{"formula": "PbSi4C5", "sg": "P3m1", "xc": "GGA-PBEsol", "theoretical band gap [eV]": 0.5}
{"formula": "Mn2P", "sg": "P-62m", "case": "no spin", "xc": "GGA-PBE", "theoretical band gap [eV]": 0.0, "expt.": "Mn2P (P-62m): band gap 0 eV (a metal, no gap)"}